formula & symmetry & system & theory & remark & computed largest energy gap near the Fermi level [eV] & computed HOMO-LUMO energy gap ΔEHL [eV] & observed \\
\hline
Li2IrReO6 & R-3 & - & r²SCAN & - & 0.299 & 0.299 & - \\
HfGeSi4N8 & I-4, tetragonal & - & r2SCAN+rVV10 & - & 2.917 & 2.917 & - \\
HfZrS4 & C2/m, monoclinic & - & rev-vdW-DF2 & - & 0.792 & 0.792 & - \\
Mo4SSe7 & P3m1, trigonal & - & r2SCAN+rVV10 & - & 0.711 & 0.711 & - \\
Sn2GeSeTe2 & P3m1, trigonal & - & r²SCAN & - & 0.524 & 0.524 & - \\
Si2GeSn & R3m & neutral Ge-on-Sn antisite, 28-atom cell & HSE06 & - & 0.759 & 0.759 & - \\
silicon dioxide & I-4, tetragonal & - & HSE06@PBE & - & 7.562 & 7.562 & SiO2 (phase not stated): band gap = 9.0 eV (indirect) \\
2H-WS2 & P63/mmc & - & GFN1-xTB (tight binding) & doubtful: it relaxed to a cell whose proportions differ from the given one's by over 8% & 1.845 & 1.845 & band gap = 1.3 eV (2H, indirect) \\
Ga4Se3S & P3m1, trigonal & neutral missing selenium atom (site 1 of 3), simulation box of 32 atoms & HSE06@PBE & - & 0.802 & 0.802 & - \\
Ga2TeSe & R3m & neutral Se vacancy, 28-atom cell & HSE06@PBE & - & 0.514 & 0.514 & GaTe0.5Se0.5 (alloy, monoclinic, C2/m): band gap = 1.8 eV (nanostructure, photoluminescence) \\
Zn3S2Se & P3m1, trigonal & - & PBEsol & - & 1.536 & 1.536 & - \\
SnBiSbS4 & - & substitutional bromine impurity at the sulfur site (next to 3 Sb and 3 Sn) in a sheet, 1 out of 16 & PBE & - & 0.612 & 0.000 & - \\